DFT results

With Boltzmann equation in r2SCAN, we obtain for GaAlN2 [R3m, rhombohedral] (temperature: 300, grain: 20) a mean κ_lat at T = 300 K obtained by solving the phonon Boltzmann equation with r2SCAN force constants of 125.44 W/(m K), a smallest principal value of the lattice thermal conductivity tensor at 300 K from the Boltzmann transport equation with r²SCAN of 77.14 W/(m K), a max-to-min anisotropy ratio of the phonon thermal conductivity at 300 K from r²SCAN BTE calculations of 1.94, an average frequency-normalised phonon linewidth at 300 K (Boltzmann transport, r2SCAN) of 0.22 %, a ratio of coherence conductivity κ_c to total lattice thermal conductivity κ_L at 300 K (BTE with the r2SCAN functional) of 1.11 % and an average lattice thermal conductivity at 300 K for a grain size of 20 nm (r2SCAN) of 18.0 W/(m K).
Calculations on NbMoTcS6 [P1, triclinic] (temperature: 300) with Boltzmann equation in r2SCAN+rVV10 (remark: relaxed again to a volume 9% larger than its try's) yield a mean κ_lat at T = 300 K obtained by solving the phonon Boltzmann equation with r2SCAN force constants of 52.67 W/(m K), a mean phonon Γ/ω (r2SCAN+vdW, 300 K) of 0.2 % and a ratio of coherence conductivity κ_c to total lattice thermal conductivity κ_L at 300 K (BTE with the r2SCAN functional) of 0.18 %.
With Boltzmann equation in r2SCAN, we obtain for Ca2PbGe2SiO9 [P-1, triclinic] (temperature: 300) a mean κ_lat at T = 300 K obtained by solving the phonon Boltzmann equation with r2SCAN force constants of 1.65 W/(m K), a smallest principal value of the lattice thermal conductivity tensor at 300 K from the Boltzmann transport equation with r²SCAN of 1.39 W/(m K), a max-to-min anisotropy ratio of the phonon thermal conductivity at 300 K from r²SCAN BTE calculations of 1.50, a mean relative phonon linewidth at 300 K (r2SCAN) of 2.7 % and a ratio of coherence conductivity κ_c to total lattice thermal conductivity κ_L at 300 K (BTE with the r2SCAN functional) of 23.42 %.
Calculations on SnGeTeS [R3m] (temperature: 300) with Boltzmann equation in r2SCAN+rVV10 yield a mean κ_lat at T = 300 K obtained by solving the phonon Boltzmann equation with r2SCAN force constants of 1.97 W/(m K), a smallest principal value of the lattice thermal conductivity tensor at 300 K from the Boltzmann transport equation with r²SCAN of 1.16 W/(m K), a max-to-min anisotropy ratio of the phonon thermal conductivity at 300 K from r²SCAN BTE calculations of 2.04, an average frequency-normalised phonon linewidth at 300 K (Boltzmann transport, r2SCAN) of 3.59 % and a ratio of coherence conductivity κ_c to total lattice thermal conductivity κ_L at 300 K (BTE with the r2SCAN functional) of 9.30 %.
Calculations on BeGeB2N4 [I-42m, tetragonal] (temperature: 300) with Boltzmann equation in r2SCAN yield a mean κ_lat at T = 300 K obtained by solving the phonon Boltzmann equation with r2SCAN force constants of 116.04 W/(m K), a minimum over directions of the r2SCAN lattice thermal conductivity (LTC) at 300 K of 112 W/(m K), a max-to-min anisotropy ratio of the phonon thermal conductivity at 300 K from r²SCAN BTE calculations of 1.10, an average frequency-normalised phonon linewidth at 300 K (Boltzmann transport, r2SCAN) of 0.21 % and a ratio of coherence conductivity κ_c to total lattice thermal conductivity κ_L at 300 K (BTE with the r2SCAN functional) of 0.31 %.
Calculations on ZnBeSe2 [P-4m2, tetragonal] (temperature: 300, grain: 20) with Boltzmann equation in r2SCAN yield a mean κ_lat at T = 300 K obtained by solving the phonon Boltzmann equation with r2SCAN force constants of 22.38 W/(m K), a smallest principal value of the lattice thermal conductivity tensor at 300 K from the Boltzmann transport equation with r²SCAN of 18.19 W/(m K), a max-to-min anisotropy ratio of the phonon thermal conductivity at 300 K from r²SCAN BTE calculations of 1.35, an average frequency-normalised phonon linewidth at 300 K (Boltzmann transport, r2SCAN) of 0.58 %, a ratio of coherence conductivity κ_c to total lattice thermal conductivity κ_L at 300 K (BTE with the r2SCAN functional) of 0.23 % and an average lattice thermal conductivity at 300 K for a grain size of 20 nm (r2SCAN) of 5.1 W/(m K).
With Boltzmann equation in r2SCAN, we obtain for cubic CdSe [F-43m, cubic] (temperature: 300, grain: 50) a mean κ_lat at T = 300 K obtained by solving the phonon Boltzmann equation with r2SCAN force constants of 8.25 W/(m K), a smallest principal value of the lattice thermal conductivity tensor at 300 K from the Boltzmann transport equation with r²SCAN of 8.25 W/(m K), a max-to-min anisotropy ratio of the phonon thermal conductivity at 300 K from r²SCAN BTE calculations of 1.00, an average frequency-normalised phonon linewidth at 300 K (Boltzmann transport, r2SCAN) of 2.77 %, a ratio of coherence conductivity κ_c to total lattice thermal conductivity κ_L at 300 K (BTE with the r2SCAN functional) of 1.76 % and an average lattice thermal conductivity at 300 K for a grain size of 50 nm (r2SCAN) of 2.5 W/(m K). As measured, CdSe (wurtzite, P63mc) has a thermal conductivity of 0.09 W/(cm K) (300 K).
Calculations on TlSe-type TlInTe2 (temperature: 300) with Boltzmann equation in r2SCAN+rVV10 yield a mean κ_lat at T = 300 K obtained by solving the phonon Boltzmann equation with r2SCAN force constants of 0.54 W/(m K), a smallest principal value of the lattice thermal conductivity tensor at 300 K from the Boltzmann transport equation with r²SCAN of 0.31 W/(m K), a max-to-min anisotropy ratio of the phonon thermal conductivity at 300 K from r²SCAN BTE calculations of 3.21, an average frequency-normalised phonon linewidth at 300 K (Boltzmann transport, r2SCAN) of 6.03 % and a ratio of coherence conductivity κ_c to total lattice thermal conductivity κ_L at 300 K (BTE with the r2SCAN functional) of 11.36 %. As measured, it has a thermal conductivity of 0.5 W/(m K) (295 K).
With Boltzmann equation in r2SCAN, we obtain for HgAs2 [P43212, tetragonal] (temperature: 300) a mean κ_lat at T = 300 K obtained by solving the phonon Boltzmann equation with r2SCAN force constants of 1.33 W/(m K), a smallest principal value of the lattice thermal conductivity tensor at 300 K from the Boltzmann transport equation with r²SCAN of 1.29 W/(m K), a max-to-min anisotropy ratio of the phonon thermal conductivity at 300 K from r²SCAN BTE calculations of 1.10, an average frequency-normalised phonon linewidth at 300 K (Boltzmann transport, r2SCAN) of 1.47 % and a ratio of coherence conductivity κ_c to total lattice thermal conductivity κ_L at 300 K (BTE with the r2SCAN functional) of 3.74 %.
With Boltzmann equation in r2SCAN+rVV10, we obtain for SrThAsP [R3m, rhombohedral] (temperature: 300, grain: 50) a mean κ_lat at T = 300 K obtained by solving the phonon Boltzmann equation with r2SCAN force constants of 7.65 W/(m K), a smallest principal value of the lattice thermal conductivity tensor at 300 K from the Boltzmann transport equation with r²SCAN of 5.53 W/(m K), a max-to-min anisotropy ratio of the phonon thermal conductivity at 300 K from r²SCAN BTE calculations of 1.58, an average frequency-normalised phonon linewidth at 300 K (Boltzmann transport, r2SCAN) of 0.85 %, a ratio of coherence conductivity κ_c to total lattice thermal conductivity κ_L at 300 K (BTE with the r2SCAN functional) of 0.74 % and an orientationally averaged lattice contribution to the thermal conductivity for a crystallite size of 50 nm at 300 K (vdW-corrected r2SCAN) of 3.8 W/(m K).
With Boltzmann equation in r2SCAN, we obtain for CuScTe2 [P3m1, trigonal] (temperature: 300) a mean κ_lat at T = 300 K obtained by solving the phonon Boltzmann equation with r2SCAN force constants of 3.67 W/(m K), a smallest principal value of the lattice thermal conductivity tensor at 300 K from the Boltzmann transport equation with r²SCAN of 3.08 W/(m K), a max-to-min anisotropy ratio of the phonon thermal conductivity at 300 K from r²SCAN BTE calculations of 1.29, an average frequency-normalised phonon linewidth at 300 K (Boltzmann transport, r2SCAN) of 2.76 % and a ratio of coherence conductivity κ_c to total lattice thermal conductivity κ_L at 300 K (BTE with the r2SCAN functional) of 2.72 %.
Calculations on Pt8Ir2Te3Se17 [Pm, monoclinic] (temperature: 300) with Boltzmann equation in r2SCAN yield a mean κ_lat at T = 300 K obtained by solving the phonon Boltzmann equation with r2SCAN force constants of 19.04 W/(m K), a minimum over directions of the r2SCAN lattice thermal conductivity (LTC) at 300 K of 1.74 W/(m K), a κ_L,max/κ_L,min (r2SCAN, 300 K) of 22.7, a mean relative phonon linewidth at 300 K (r2SCAN) of 0.3 % and a ratio of coherence conductivity κ_c to total lattice thermal conductivity κ_L at 300 K (BTE with the r2SCAN functional) of 0.91 %.